Simulation summary

| Formula | Symmetry | experiment | Method | Volume [Å³ per atom] |
|---|---|---|---|---|
| LuAuS₂ (lutetium gold sulfide) | R3̄m | - | r2SCAN meta-GGA | 25.1 |
| iron(III) niobate (FeNbO₄) | I4₁md | FeNbO4 (P2/c): volume = 10.82 Å³/atom (diffraction) | r²SCAN+U | 11.2 |
| CsCdSb (cesium cadmium antimonide) | P6₃/mmc | - | r2SCAN meta-GGA | 40.9 |
| K₃Mn(CO₃)As | P2₁ | - | r2SCAN meta-GGA | 19.2 |
| CaCo2Os2B4 | P-4 | - | DFT (PBE) | 11.6 |
| RbHgS (rubidium mercury sulfide) | C2/c | - | r²SCAN+rVV10 | 34.9 |
| KLiFe₂O₄ (potassium lithium iron oxide) | R3 | - | r2SCAN meta-GGA | 15.0 |
| Ga₃Te₂Se | C2/m | - | r2SCAN meta-GGA | 30.7 |
| rubidium niobate (RbNbO₃) | P4mm | RbNbO3 (P-1): volume = 17.24 Å³/atom (diffraction) | r2SCAN meta-GGA | 16.2 |
| LiTlTe (lithium thallium telluride) | P6₃/mmc | - | r²SCAN+rVV10 | 28.9 |
| Cs2CeI4Br2 | I4/mmm | - | r²SCAN+rVV10 | 43.0 |
| brucite magnesium hydroxide | P3̄m1 | volume = 8.20 Å³/atom (diffraction) | r2SCAN meta-GGA | 8.0 |